Computed values

With hybrid DFT (HSE06), we obtain for AgAlSe2 in R-3m (on the lattice of AgAlS2) a calculated smallest direct gap of 2.591 eV. Measurements on unstrained AgAlSe2 (I-42d) find a band gap of 2.5 eV.
Calculations on Au1 Rh1 S2 in R-3m with DFT (r2SCAN) yield a formation energy from the elements of -0.52 eV atom⁻¹.
With r2SCAN0, we obtain for Ag1 In1 S1 Te1 in I212121 a calculated bandgap energy of 2.12 eV.
Calculations on Al3 Fe3 Pt2 Ru1 Ti3 in Imm2 with vdW-DF-cx yield an electronic density of states near the Fermi level (within about 0.4 eV) of 0.486 states/eV per atom, a spin polarization around the Fermi energy of 15.59 % and a maximum spin magnetic moment on a single atom of 0.431 μ_B.
With SCAN, we obtain for hexagonal TaB2 a calculated bandgap energy of 0.00 eV. Measurements on it find a band gap of 0 eV (metallic, no gap).
With hybrid DFT (HSE06), we obtain for H1 K1 Sn1 in Ama2 ((001) plane strained biaxially by -2%) a calculated smallest direct gap of 0.902 eV, an elastic strain energy of 2.540 meV per atom and a mean biaxial stress (tension positive) of -0.778 GPa.
With rev-vdW-DF2, we obtain for La2CuSi in Pmm2 (remark: doubtful: it includes the strain energy of another functional's geometry) a formation energy from the elements of -0.31 eV atom⁻¹.
Calculations on Cu1 Pb1 Se1 Te1 in Pmc21 (keeping the SnPbSeTe lattice) with optB88-vdW yield an electronic density of states near the Fermi level (within about 0.4 eV) of 0.797 states/eV per atom.
Calculations on La2Ag3Al in Cm with DFT (PBEsol) yield a calculated bandgap energy of 0.00 eV.
Calculations on V3Cu in Cmmm (at 5 GPa) with DFT (r2SCAN) yield a maximum first-shell bond length around vanadium of 3.058 Å and a volumetric strain of -2.538 %.
With DFT (PBEsol), we obtain for Sc2Te in P63mc a lowest zone-center optical phonon frequency (negative if imaginary) of 55.06 cm^-1.
Calculations on Ba2 O18 Pb1 V6 in C222 with N12 yield an effective mass of electrons of 3.01 m0.